DFT results

crystal & space group & case & theory & remark & result & experimental value \\
\hline
CaCu5-type Ni$_5$Y & - & +2% biaxial strain in the (0001) plane & WC & - & net spin moment 0.22 μ_B/atom & - \\
beta-NaFeO2-type zinc germanium nitride & - & - & MACE-MPA-0 (machine-learned potential) & - & ΔE (vs. P21/c phase) -63.31 meV per atom & - \\
Pt$_3$CoGeSi$_3$ & Pm, monoclinic & - & DFT (PBE) & - & average volume per atom 14.7 Å^3/atom & - \\
SnGe$_4$STe$_4$ & R3m, rhombohedral & - & rev-vdW-DF2 & - & electron band mass 0.27 m₀ & - \\
NbN & Fm-3m & - & DFT (PBE) & - & incompressibility 310 GPa & bulk modulus = 348 GPa \\
gamma''-iron mononitride & - & +1.5% biaxial strain in the (001) plane, other dimensions held & DFT (r2SCAN) & - & average DOS within approximately ±0.2 eV of the Fermi level 0.564 states/eV per atom; average Fermi velocity 3.986 10⁵ m/s; strain energy per atom 7.892 meV per atom; mean in-plane normal stress in the tension-positive convention 8.947 GPa & - \\
ordered AlP$_{0.75}$As$_{0.25}$ & P$\bar{4}$m2, tetragonal & - & DFT (PBE) & without LO-TO splitting & highest Γ-point phonon frequency 451 cm⁻¹ & - \\
ordered W$_{0.5}$Mo$_{0.5}$O$_3$ & - & sheet, +1% uniaxial strain along a shortest lattice vector & revTPSS & - & electron band mass 0.51 m₀ & - \\